First-principles data

Compound	Symmetry	Case	Method	Remark	Ionization energy [eV]	experiment
LaYSc2O6	Cm	(010) surface, 3.5 Å thick	HSE06	-	6.15	-
Al2CTe	R3m	(11-20) surface, 3.6 Å thick	HSE06	-	5.50	-
zinc-blende SiGe	-	(110) surface, slab thickness 4.0 Å, H-passivated	PBE	-	5.04	-
Bi3SbSeTe5	-	sheet	HSE06@PBE	doubtful	5.68	-
cadmium chloride (CdCl2)	Pnnm	(001) surface, 7.8 Å thick	r2SCAN	-	8.09	-
CdZnSeTe	P3m1	(11-20) surface, 6.5 Å thick	PBE+D3(BJ)	-	5.60	-
B1 lead selenide	-	(001) surface, 9.3 Å thick	WC	-	4.54	-
Si3Ge	Imm2	(010) surface, slab thickness 6.4 Å, H-passivated	HSE06@PBE	-	5.03	-
ScNbCo2Sb2	R3m	(11-20) surface, 4.2 Å thick	LDA	-	4.27	-
SrPSe3	-	freestanding sheet	PBE	-	5.93	-
HfSnO4	P21/m	(010) surface, 3.5 Å thick	PBEsol	-	7.83	-
YSc2N3	Immm	(010) surface, 9.4 Å thick	HSE06	-	3.90	-
In2GaAs3	P3m1	(11-20) surface, 8.5 Å thick	r2SCAN	-	5.18	-
BiSbSe2Te	R3m	freestanding sheet, layer count 1	PBE+D3(BJ)	doubtful	5.64	-
carbon (C)	-	point defect F_C in a sheet, substituted fraction x = 1/32	PBE	-	4.32	-
alpha-cristobalite silica	P43212	(001) surface, 15.5 Å thick	LDA	-	8.15	SiO2 (amorphous): ionisation energy = 9.4 eV
HZO (HfZrO4)	P21	(100) surface, 10.1 Å thick	AM05	-	6.84	-
SnSi2N4	P21/m	(010) surface, 6.1 Å film	HSE06@PBE	-	6.70	-
MgZnF4	P-421m	(100) surface, 4.7 Å film	HSE06@PBE	-	10.86	-
WMoS2Se2	Cm	freestanding sheet, layer count 1	HSE06@PBE	-	5.65	-
rhombohedral perovskite lanthanum gallate	-	(11-20) surface, 8.3 Å thick	PBEsol	-	6.25	-
magnesium tin nitride (MgSnN2)	R3m	(11-20) surface, 6.7 Å thick	LDA	-	5.30	-
ScCuS2	P3m1	(11-20) surface, 9.3 Å thick	HSEsol	-	5.58	-
HfPtS2Se2	Pm	freestanding sheet, layer count 1	r2SCAN	doubtful	6.03	-
zinc-blende CdTe	F-43m	(110) surface, 4.7 Å film	PBE	-	5.40	ionisation energy = 5.8 eV ((110) face)
zinc telluride (ZnTe)	F-43m	(110) surface, 15.3 Å thick	PBE	-	5.17	ionisation energy = 5.76 eV ((110) face)
rock-salt AgCl	Fm-3m	(110) surface, 3.8 Å film	PBEsol	-	6.06	AgCl (Fm-3m): ionisation energy = 6 eV (photoemission threshold)
2H delafossite copper aluminum oxide	-	(11-20) surface, 5.8 Å thick	optB88-vdW	-	5.23	-
InS	P63/mmc	sheet, 1 layer	PBEsol	-	6.36	-
δ-gallium selenide	P63mc	freestanding sheet, 2L	r2SCAN+D3(BJ)	-	5.74	GaSe (P-6m2): ionisation energy = 5.4 eV (ultraviolet photoemission in ultrahigh vacuum)
GaAlO3	Pmn21	(100) surface, 9.2 Å thick	HSEsol	doubtful: the cells may differ in a second way, such as a distortion that only some of them made, so their differences needn't come from the stated change	8.14	-
Al2PAs	R3m	(11-20) surface, 11.8 Å thick	r2SCAN	-	5.79	-